DFT (r2SCAN) predicts that Ni3FeC (Pm-3m) has a largest atomic moment of 3.42 μB, a magnetisation of 1.02 T, a size of the spin polarisation at Fermi level of 68 % and a lead of parallel spins over the best other order of 11.2 meV per magnetic atom.
DFT-PBE gives Gd3AuO6 (P-1) a net magnetic moment of 0.0 μB/atom.
hybrid DFT (HSE06) predicts that LiAsSe2 (Cc) has a theoretical band gap of 0.9 eV. When it is measured, the band gap is 1.11 eV (powder).
r²SCAN+U gives Mn2Cl5 (P21) a volume of 24 Å³/atom.
r²SCAN+rVV10 predicts that Ru2RbO5F (Cm) has a density of 4.46 g/cm³, an energy above competing phases of 53 meV/atom and a cohesive energy of 4.70 eV/atom.
DFT-PBE gives antifluorite rubidium telluride a formation energy of -1.0 eV/atom.
r²SCAN+U gives V2Tl2Cl5F (P4/mmm) a shear modulus of 23 GPa and a Young's modulus of 60 GPa.
DFT-PBE gives MnCl2 (R-3m) a volume of 27 Å³/atom.
DD-r²SCANH with spin-orbit coupling gives La2BeSi3O10 (P32) a theoretical band gap of 8.7 eV.
DFT (r2SCAN) gives Ba2TiReO6 (Fm-3m) a formation energy of -2.9 eV/atom.
r²SCAN+DMFT on the frontier bands at 600 K with U = 3.2 eV and J = 0.29 eV, paramagnetic gives NbZrSr2O6 (P21/c) (u: 3.2, j: 0.29, bands: r2scan, kelvin: 600) a paramagnet's gap by DMFT on the frontier bands of 0.0 eV and a paramagnet's lasting local moment along one axis by DMFT on the frontier bands of 0.6 μB.
r²SCAN+U+rVV10 gives Mn2I3Cl (C2) a net magnetic moment of 0.0 μB/atom.
r²SCAN+rVV10 predicts that KBiO2 (Fdd2) has a density of 6.39 g/cm³ and a cohesive energy of 3.77 eV/atom.
DFT (r2SCAN) gives CuKSeF (P4/nmm) a density of 3.85 g/cm³, a cohesive energy of 3.50 eV/atom and a states at Fermi level of 0.36 per eV per atom.
r²SCAN+rVV10 predicts that TaOsTe4 (C2/m) has a net magnetic moment of 0.0 μB/atom.
r²SCAN+U predicts that FeLi2CsF6 (Imm2) has a largest atomic moment of 4.11 μB, a magnetisation of 0.00 T and a lead of parallel spins over the best other order of -1 meV per magnetic atom.
DFT (r2SCAN) predicts that ReU2B6 (Pbam) has a largest atomic moment of 1.57 μB, a magnetisation of 0.00 T, a size of the spin polarisation at Fermi level of 0.0 % and a lead of parallel spins over the best other order of -26 meV per magnetic atom.
DFT (r2SCAN) gives Ca3Si2B14 (I4/mmm) (no spin) a bulk modulus of 141 GPa.
DFT (r2SCAN) gives Na5Hf2F13 (C2/m) a theoretical band gap of 7.6 eV.
r²SCAN+rVV10 gives Hg3Na2S4 (P-1) a net magnetic moment of 0.0 μB/atom.
DFT (r2SCAN) predicts that Fe4As3P (Pm) has a volume of 13 Å³/atom.
r²SCAN+rVV10 predicts that Pa2VO6 (C2/c) has a density of 9.12 g/cm³, an energy above competing phases of -15 meV/atom and a cohesive energy of 7.56 eV/atom.
r²SCAN+rVV10 predicts that TiCrO4 (Cmmm) has a largest atomic moment of 1.83 μB, a magnetisation of 0.39 T, a size of the spin polarisation at Fermi level of 100 % and a lead of parallel spins over the best other order of 24 meV per magnetic atom.
DFT (r2SCAN) gives Cs2HgMnCl6 (R-3m) a density of 4.16 g/cm³, an energy above competing phases of 14 meV/atom and a cohesive energy of 2.97 eV/atom.